Simulation summary

TiMo3 (Pm-3n); PBEsol; density of states within about 0.2 eV of the Fermi level: 0.934 states/eV per atom
C2 Pb3 Si1 (P3m1, No. 156), under 0.5 GPa; RPBE; density of states within about 0.2 eV of the Fermi level: 0.279 states/eV per atom
B1 gallium nitride; LDA; volume: 9.2 Å³ per atom [experiment: GaN (P63mc): volume = 11.52 Å³/atom (diffraction)]
Ag1 Ca1 Ge1 (P$\bar{6}$2m, No. 189); r2SCAN; volume: 21.5 Å³ per atom
wurtzite lithium bromide; PBEsol (remark: without LO-TO splitting); highest zone-center phonon frequency: 337 cm⁻¹ [experiment: LiBr (Fm-3m): highest zone-centre phonon = 170 cm⁻¹ (film, far-infrared transmission)]
copper; AM05; elastic constant C44: 95.34 GPa; Poisson's ratio (Hill average): 0.336; longitudinal speed of sound in a polycrystal: 5.118 km/s; transverse speed of sound in a polycrystal: 2.542 km/s; elastic Debye temperature: 378.3 K [experiment: C44 = 75.3 GPa (fcc), Poisson's ratio = 0.34 (fcc, 298 K), longitudinal speed of sound = 4760 m/s (fcc), transverse speed of sound = 2.3 km/s (rolled), Debye temperature = 343 K (fcc)]
F2 In1, 2D form; PBE; theoretical band gap: 0.00 eV
Mg3SnO4 (C2/m); vdW-DF-C09 (remark: doubtful: it includes the strain energy of another functional's geometry); formation energy: -2.43 eV per atom
Ga4PAs2Sb (R3m); vdW-DF-cx; volume: 24.4 Å³ per atom
Ge3 Mo1 Si3 W2 (I4mm, No. 107), -1% isotropic strain within the (001) plane; PET-MAD-S 1.6 (machine-learned potential); energy relative to the unstrained cell: 3.713 meV/atom; mean in-plane stress, positive in tension: -4.260 GPa
FeSi-type RuGe; HSE06@PBE; theoretical smallest direct gap: 0.502 eV [experiment: band gap = 0.15 eV (B20 cubic, ceramic, electrical resistivity)]
Hf5 N8 Si1 (I$\bar{4}$, No. 82), under 8 GPa; PBE; volume: 12.3 Å³ per atom
SnWSe4 (P3m1), at 4 GPa; r2SCAN+rVV10; theoretical band gap: 0.00 eV
As4 Ga1 Sc3 (P3m1, No. 156), cell parameters taken from In$_3$GaAs$_4$; HSE06; theoretical band gap: 1.59 eV
Cs1 O6 Se2 (Fd$\bar{3}$m, No. 227); PBE (remark: doubtful); lowest optical phonon at the zone centre (negative if imaginary): -126.3 cm⁻¹
ordered InTe$_{0.5}$Se$_{0.5}$ (R3m, No. 160); PET-OMAD-S+D3(BJ) (machine-learned potential) (remark: without LO-TO splitting); highest zone-center phonon frequency: 213 cm⁻¹